- tetragonal AgYTe2 (space group I-42d, no. 122): DFT (PBEsol) frequency of the lowest Γ-point optical mode (negative values denote imaginary frequencies) 21.49 cm⁻¹, average high-frequency dielectric constant 7.676, isotropically averaged refractive index n(λ → ∞) 2.771
- Mg3ZnPb2S4Se2 (space group P1), +1.5% biaxial strain in the (001) plane: TPSSh calculated minimum direct band gap 2.797 eV
- rhombohedral ZrRh4Ga3 (space group R-3m, no. 166), -1% isotropic strain within the (0001) plane: r2SCAN meta-GGA cell length a 4.315 Å, unit-cell parameter c 21.49 Å, crystal density 10.24 g/cm^3, mean distance to the closest neighbouring atom 2.587 Å, shortest Zr nearest-neighbour distance 2.709 Å, longest Zr bond length in the first coordination shell 3.061 Å
- tetragonal Sr2SiPtO6 (space group I4/m, no. 87): SevenNet-l3i5+D3(BJ) (machine-learned potential) arithmetic mean of the Voigt and Reuss shear moduli 50.35 GPa, Young's modulus (Voigt–Reuss–Hill average) 138.4 GPa, C11 281.4 GPa, C12 110.5 GPa, C13 153.5 GPa, C33 250.8 GPa
- Mg3Hg3Se4Te2 (space group P3m1), at 3 GPa: r2SCAN0 calculated minimum direct band gap 1.312 eV
- trigonal NiAgPd2Al2 (space group P3m1, no. 156): HSE06 hybrid DFT atomic volume 14.2 Å³ per atom
- SO2 (space group Aea2): PBEsol+D3(BJ) CBM effective mass 3.12 m₀
- Li2Nb2SeTe3 (space group P3m1), at 4 GPa: r2SCAN50 calculated minimum direct band gap 3.198 eV
- monoclinic C6F4I2 (space group P21/c, no. 14), under 2 GPa pressure: HSE06+D3 atomic volume 16.0 Å³ per atom; vs expt.: C6F4I2 (P21/c) at ambient pressure: volume = 17.39 Å³/atom (180 K, diffraction)
- tetragonal TaMnPt6 (space group P4/mmm, no. 123): DFT (PBEsol) frequency of the lowest Γ-point optical mode (negative values denote imaginary frequencies) 87.05 cm⁻¹
- rhombohedral YClAt2 (space group R3m, no. 160), in the LaClAt2 lattice: M11 calculated minimum direct band gap 7.241 eV
- trigonal BaLaPd2As2 (space group P-3m1, no. 164): DFT (PBEsol) cell length a 4.335 Å, unit-cell parameter c 8.661 Å, crystal density 7.528 g/cm^3, mean distance to the closest neighbouring atom 2.767 Å